[PBEsol] Cd3Se2Te (P3m1), +2.25% uniaxial strain along [0001]: lattice constant a = 4.372 Å, lattice constant c = 11.03 Å, density = 5.666 g/cm³, mean distance to the nearest neighbour = 2.675 Å, shortest distance from Se to its first shell of neighbours = 2.642 Å, longest distance from Se to its first shell of neighbours = 2.671 Å
[PBE+D3(BJ)] Ti2Se3Te (P3m1): lattice constant a = 3.492 Å, lattice constant c = 12.66 Å, density = 5.715 g/cm³, mean distance to the nearest neighbour = 2.592 Å, shortest distance from Ti to its first shell of neighbours = 2.520 Å, longest distance from Ti to its first shell of neighbours = 2.796 Å
[PBEsol] MnP-type palladium monogermanide (Pnma), -2% isotropic strain within the (010) plane: lattice constant a = 5.595 Å, lattice constant b = 3.684 Å, lattice constant c = 6.075 Å, density = 9.498 g/cm³, mean distance to the nearest neighbour = 2.472 Å, shortest distance from Pd to its first shell of neighbours = 2.472 Å [measured: PdGe (Pnma): a = 5.8, b = 3.5 Å (powder, X-ray diffraction, on the paper's own axes)]
[PBEsol] La2Sb (I4/mmm), +0.8% biaxial strain in the (001) plane: lattice constant a = 4.609 Å, lattice constant c = 17.92 Å, density = 6.972 g/cm³, mean distance to the nearest neighbour = 3.281 Å, shortest distance from Sb to its first shell of neighbours = 3.292 Å, longest distance from Sb to its first shell of neighbours = 3.375 Å [measured: unstrained La2Sb (I4/mmm): a = 4.626, c = 18.06 Å (powder, 298 K, X-ray diffraction), density 6.87 g/cm³ (298 K, X-ray density)]
[PBE] copper scandium oxide (CuScO₂) (R3m), P = 1.5 GPa: lattice constant a = 3.468 Å, lattice constant c = 14.74 Å, density = 4.556 g/cm³, mean distance to the nearest neighbour = 1.988 Å, mean distance from the Sc site to its 4 nearest neighbours = 2.029 Å
[r2SCAN] CsCl-type PdCu: lattice constant a = 2.984 Å, density = 10.62 g/cm³, mean distance to the nearest neighbour = 2.584 Å [measured: a = 2.995 Å (CsCl type (B2))]
[PBE+U] Er₂EuMn₉ (R3̄m): lattice constant a = 5.337 Å, lattice constant c = 23.40 Å
[PBEsol] Li₂AgHF₂ (P3̄m1), +3% isotropic strain within the (0001) plane: lattice constant a = 2.993 Å, lattice constant c = 8.016 Å, density = 4.293 g/cm³, mean distance to the nearest neighbour = 2.110 Å, shortest distance from H to its first shell of neighbours = 2.092 Å, longest distance from H to its first shell of neighbours = 2.092 Å
[r2SCAN] marcasite-type nickel diantimonide, +0.8% isotropic strain within the (010) plane: lattice constant a = 5.252 Å, lattice constant b = 6.286 Å, lattice constant c = 3.888 Å, density = 7.820 g/cm³, mean distance to the nearest neighbour = 2.542 Å, shortest distance from Sb to its first shell of neighbours = 2.542 Å [measured: NiSb2 (Pnnm): a = 5.184, b = 6.318, c = 3.481 Å (diffraction, on the paper's own axes); unstrained NiSb2 (nisbite, Pnnm): density 8 g/cm³ (calculated from X-ray cell)]
[PBEsol] Zr3Sn (Fm-3m): lattice constant a = 6.991 Å, density = 7.628 g/cm³, mean distance to the nearest neighbour = 3.027 Å, shortest distance from Sn to its first shell of neighbours = 3.027 Å, longest distance from Sn to its first shell of neighbours = 3.027 Å
[r2SCAN] Na2CoSnO4 (C2/m), -2% biaxial strain in the (001) plane: lattice constant a = 10.60 Å, lattice constant b = 3.050 Å, lattice constant c = 5.527 Å, density = 5.423 g/cm³, mean distance to the nearest neighbour = 2.143 Å, shortest distance from Co to its first shell of neighbours = 2.091 Å
[rev-vdW-DF2] AlTiGeN (P6̄m2), P = 1.5 GPa: lattice constant a = 3.067 Å, lattice constant c = 15.60 Å, density = 4.220 g/cm³, mean distance to the nearest neighbour = 2.353 Å, shortest distance from Ti to its first shell of neighbours = 1.911 Å, longest distance from Ti to its first shell of neighbours = 1.911 Å
[PBEsol] CoNi₄Si₁₀ (C2/m), -0.5% isotropic strain within the (001) plane: lattice constant a = 12.53 Å, lattice constant b = 3.783 Å, lattice constant c = 9.281 Å, density = 4.975 g/cm³, mean distance to the nearest neighbour = 2.304 Å, shortest distance from Ni to its first shell of neighbours = 2.308 Å
[PBE] CoNiSn₂ (Pmm2), uniaxial strain ε = +2.4% along [100]: lattice constant a = 3.503 Å, lattice constant b = 3.623 Å, lattice constant c = 5.290 Å, density = 8.781 g/cm³, mean distance to the nearest neighbour = 2.553 Å, shortest distance from Co to its first shell of neighbours = 2.555 Å
[PBEsol] SrAl₂HfO₆ (P4/mmm): lattice constant a = 3.673 Å, lattice constant c = 7.360 Å, density = 6.957 g/cm³, mean distance to the nearest neighbour = 1.973 Å
[PBEsol] ordered Zr₀.₇₅Hf₀.₂₅O₂ (R3̄m): lattice constant a = 3.575 Å, lattice constant c = 35.02 Å, density = 7.456 g/cm³, mean distance to the nearest neighbour = 2.183 Å, shortest distance from Zr to its first shell of neighbours = 2.191 Å, longest distance from Zr to its first shell of neighbours = 2.200 Å